Fe4Ge [I4/m], spin-parallel state
functional: r²SCAN
remark: doubtful
volume: 12.1 Å³ per atom

Ca3CuN2O [P4/mmm], uniaxial [001] strain of +2%
functional: r²SCAN
volume: 15.0 Å³ per atom

TiTaMo4 [F-43m]
functional: r²SCAN
volume: 16.9 Å³ per atom

V4ZnSnC2 [P-6m2]
functional: PET-OMat-S (machine-learned potential)
volume: 12.8 Å³ per atom

cubic Mn2O3
functional: PBEsol
volume: 10.3 Å³ per atom
observed: volume 10.45 Å³/atom (diffraction)

YbCo2O4 [P2/m]
functional: r²SCAN
volume: 11.6 Å³ per atom

CoNiCu4Al4 [Cm], at 4.5 GPa
functional: PBEsol
volume: 12.5 Å³ per atom

HfZr3Se6Te2 [P3m1], at 4.5 GPa
functional: r2SCAN+rVV10
volume: 24.3 Å³ per atom

LaLuGeN2O2 [P3m1]
functional: PBEsol
volume: 16.2 Å³ per atom

KIF6 [R-3m]
functional: PET-MAD-S 1.6 (machine-learned potential)
volume: 17.5 Å³ per atom

C4H12Br4FeP [F-43m], (001)-plane biaxial strain: +2%
functional: SevenNet-l3i5+D3(BJ) (machine-learned potential)
volume: 14.9 Å³ per atom

B4SbAs3 [P-43m]
functional: r2SCAN+D4
volume: 14.6 Å³ per atom

CoPd [R-3m], pressure: 9 GPa
functional: r2SCAN-L
volume: 12.7 Å³ per atom

YCu [Cmcm]
functional: optB88-vdW
volume: 21.6 Å³ per atom

GaSb4P2As3 [R3m]
functional: PBEsol
volume: 30.6 Å³ per atom

CdRhCl6 [R-3]
functional: vdW-DF-C09
volume: 20.9 Å³ per atom

α-NbO2
functional: PET-OMat-S (machine-learned potential)
volume: 12.3 Å³ per atom
observed: volume 11.68 Å³/atom (diffraction)

Sc6TeO12 [R-3], pressure: 4 GPa
functional: CHGNet 0.3.0 (machine-learned potential)
volume: 11.4 Å³ per atom

Ni5AgCu4Sb2 [Cm]
functional: HSE06
volume: 13.1 Å³ per atom

Sn2V2STe7 [P3m1]
functional: rev-vdW-DF2
volume: 26.6 Å³ per atom

Ta15Ru [Pm-3m]
functional: PET-OMAD-S (machine-learned potential)
volume: 17.4 Å³ per atom

ordered Mg4Ag3Al0.5In0.5 [I4/mmm]
functional: HISS
volume: 19.2 Å³ per atom

HfTaS2Se2 [C2/m], -0.75% biaxial strain in the (100) plane
functional: rev-vdW-DF2
volume: 21.7 Å³ per atom

ordered Hg0.5Cd0.5S0.5Te0.25Se0.25 [Cm], R3m-ordered
functional: Stillinger-Weber (force field)
volume: 27.7 Å³ per atom

wurtzite BP [P63mc]
functional: PET-OMat-S (machine-learned potential)
volume: 11.8 Å³ per atom
observed: BP (F-43m): volume 11.77 Å³/atom (diffraction)

Ta4RhSn [I422]
functional: MACE-MPA-0 (machine-learned potential)
volume: 18.6 Å³ per atom

SrAg2SnS3Se [P2]
functional: r²SCAN
volume: 24.9 Å³ per atom

SnS [Pm-3m]
functional: HSE06
volume: 21.8 Å³ per atom
observed: SnS (Pnma): volume 24.54 Å³/atom (diffraction)

Ga7N5P2 [I-4m2]
functional: PBEsol
volume: 13.5 Å³ per atom

ordered Sn0.25Si0.25Ge0.5 [Pmm2]
functional: PBEsol
volume: 24.8 Å³ per atom

C23H11F5O2S2 [P-1], pressure: 2 GPa
functional: r2SCAN+D3(BJ)
volume: 9.5 Å³ per atom
observed: C23H11F5O2S2 (P-1) at ambient pressure: volume 11.21 Å³/atom (293 K, diffraction)

Ga5NPAs3 [Cm]
functional: PET-OMat-S+D3(BJ) (machine-learned potential)
volume: 19.6 Å³ per atom